Computed values

Q: What does HSE06@PBE give for the (11-20) facet of AlAs2Ga2P in P3m1, No. 156 (4.0 Å thick)?
A: The theoretical energy gap is 2.5 eV.

Q: What does PBEsol+D3 give for the (110) facet of β-Si2Sr (6.2 Å thick)?
A: The DOS within ~0.2 eV of EF is 0.366 states/eV per atom.

Q: What does PBE give for P substituting for N (next to 4 Hf and 2 Zr) in HfZrN2 in P-1 (1 in 16)?
A: The a-axis lattice constant is 3.266 Å, the cell parameter along the b axis is 5.652 Å, the cell parameter along the c axis is 5.672 Å, the average distance from the dopant site to its 6 nearest neighbors is 2.452 Å and the relative change in volume per atom is 3.264 %.

Q: What does MACE-MPA-0 (machine-learned potential) give for ordered ZnS0.4Se0.4Te0.2 in Imm2, No. 44?
A: The GH is 24.38 GPa, the modulus of elasticity (Hill average) is 63.87 GPa, the Poisson's ratio νH in the Hill approximation is 0.310, the longitudinal wave speed cL in a polycrystal is 4.290 km/s, the shear sound speed (polycrystalline) is 2.253 km/s and the Debye temperature derived from elastic moduli is 262.3 K.

Task: estimate the PBE result for the (001) facet of β-SiZr (17.0 Å thick).
Answer: average distance from each atom to its closest neighbor 2.584 Å, film thickness measured between the outermost atomic centers 15.23 Å and shortest interatomic distance 2.432 Å

Task: estimate the PBEsol result for GeSi3Sn2 in Imm2, No. 44.
Answer: volume per atom 25 Å3/atom

Task: estimate the PBEsol result for cubic perovskite FeO3Sr in Pm-3m, No. 221.
Answer: DOS within ~0.4 eV of EF 0.242 states/eV per atom, spin polarization near the Fermi level -28.27 % and highest spin moment of any atom 2.941 μB
Measurements on FeO3Sr (Pm-3m) find an ordered moment of 2.7 μB (perovskite, for Fe, 77 K, helical spin structure).

Q: What does PBE give for Fe2CoNi intermetallic in P4/mmm, No. 123?
A: The volume per atom is 12 Å3/atom.

Q: What does PBEsol give for In at a substitutional site in hcp Au (1/36 substitution)?
A: The DOS within ~0.4 eV of EF is 0.304 states/eV per atom.

Task: estimate the r2SCAN result for a neutral vacant Ti site in TiNi2Al intermetallic in Fm-3m, No. 225 (32 atoms/cell).
Answer: DOS within ~0.4 eV of EF 0.733 states/eV per atom

Task: estimate the PBEsol+U result for a neutral vacant Al site (site 1 of 2) in aluminum tantalum vanadium oxide (Al2TaVO8) in Cm, No. 8 (36 atoms/cell).
Answer: net magnetic moment of the simulation cell (spin only) 1 μB

Q: What does PBEsol give for the (110) surface of Li2PtGa in F-43m (4.2 Å film)?
A: The WF is 3.5 eV.

Task: estimate the PBEsol result for lithium silver gold oxide (Li2AgAuO2) in Fmmm, No. 69.
Answer: electron band mass 0.74 m0

Task: estimate the LDA result for I replacing Se (site 1 of 3) in a sheet of As2Se3 (dopant: I, 16.7%) (remark: doubtful).
Answer: net magnetic moment of the simulation cell (spin only) 0.003 μB and highest spin moment of any atom 0.001 μB

Q: What does PBE give for an isolated sheet of gallium sulfide (GaS)?
A: The a-axis lattice constant is 3.625 Å, the average distance from each atom to its closest neighbor is 2.358 Å, the distance between the outermost atomic planes is 4.644 Å and the average distance from Ga to its 4 nearest neighbors is 2.386 Å.

Task: estimate the PBE result for a neutral vacant Al site (6-fold site) in theta-Al2O3 (30 atoms/cell).
Answer: theoretical maximum bandgap in the neighbourhood of the Fermi energy 4.610 eV and theoretical E_gap (HOMO-LUMO) 0.000 eV
Experiment gives undoped Al2O3 (θ, C2/m) a band gap of 7.4 eV.

Q: What does PBEsol give for a (110) film of LaSe (about 8 Å thick, with Y for the outermost La)?
A: The theoretical energy gap is 0.0 eV.

Task: estimate the PBEsol result for the (100) facet of ordered W0.5Mo0.5 in C2/m, No. 12 (8.9 Å thick).
Answer: theoretical energy gap 0.0 eV

Task: estimate the PBE+D3(BJ) result for AsP in P21, No. 4.
Answer: volume per atom 20 Å3/atom

Q: What does MACE-MPA-0 (machine-learned potential) give for a neutral H interstitial in ScGaAl2O6 in R3 (40-atom cell, from the pure elements)?
A: The energy of formation is 0.5 eV.

Task: estimate the PBE result for C15 Fe2Hf in Fd-3m, No. 227.
Answer: a-axis lattice constant 6.991 Å
When Fe2Hf (Fd-3m) is measured, a = 7.02 Å.

Q: What does r2SCAN+rVV10 give for a sheet of PbSe in Cmcm (3 layers)?
A: The electron affinity is 3.2 eV.
In the lab, PbSe (Fm-3m) shows an electron affinity of 4.2 eV.

Task: estimate the HSE06@PBE result for the (110) facet of α-Li2O (8.2 Å thick).
Answer: ionization potential (IP) 6.1 eV

Task: estimate the HSE06@PBE result for a sheet of MoSTe in P-3m1 (2 layers).
Answer: theoretical energy gap 1.3 eV